## Pt1 Si2 Ti1 (Pmn2₁)
WC results
average DOS within approximately ±0.4 eV of the Fermi level: 0.404 states/eV per atom

## Ge1 S1 Sb2 Te3, free-standing 2D crystal, two monolayers stacked with a 180° twist, tellurium above antimony
rev-vdW-DF2 results
lattice parameter a: 4.156 Å
⟨dNN⟩: 2.911 Å
separation of the outermost nuclei along the surface normal: 24.41 Å
center-to-center interlayer distance: 13.76 Å

## molybdenum(IV) selenide, free-standing 2D crystal
DFT (LDA) results
calculated energy band gap: 1.62 eV

## Bi2 S1 Se2, free-standing 2D crystal, two monolayers stacked with a 180° twist, selenium above bismuth
LDA (VWN) results
calculated energy band gap: 0.50 eV

## ordered SnS₀.₅Se₁.₅ (P3m1)
DFT (LDA) results
cell volume per atom: 23.8 A^3/atom

## Ga1 Re3 (I4/mmm)
DFT-PBEsol results
average DOS within approximately ±0.4 eV of the Fermi level: 0.986 states/eV per atom

## CeLaTa2S2 (P4mm)
MS2 results
heat of formation: -0.77 eV per atom

## Bi2 Se1 Te2, free-standing 2D crystal, bilayer, one layer rotated by 180°, Te directly above Te
vdW-DF-cx results
E_vac − E_CBM: 4.50 eV

## Bi1 Ca1 La1 (Cmm2), superlattice period 2 + 2
DFT-PBEsol results
heat of formation: -0.74 eV per atom

## Cd1 S1 Se1 Zn1 (P-4m2), superlattice period 2 + 2
DFT-PBE results
calculated energy band gap: 0.95 eV
observed: Cd0.5Zn0.5S0.5Se0.5 (wurtzite, P63mc): band gap = 2.45 eV (film, 300 K, optical transmission)

## lead monoselenide, free-standing 2D crystal, bilayer, one layer rotated by 180°, Pb directly above Pb
DFT (LDA) results
remark: doubtful
ionization potential (IP): 6.06 eV

## Al2 As2 In2 P1 Sb1 (Pmm2), superlattice period 2 + 2
DFT-PBE results
remark: doubtful: the gap is so narrow that the bands may be inverted
direction-averaged hole mass mh (harmonic mean): 0.102 m_0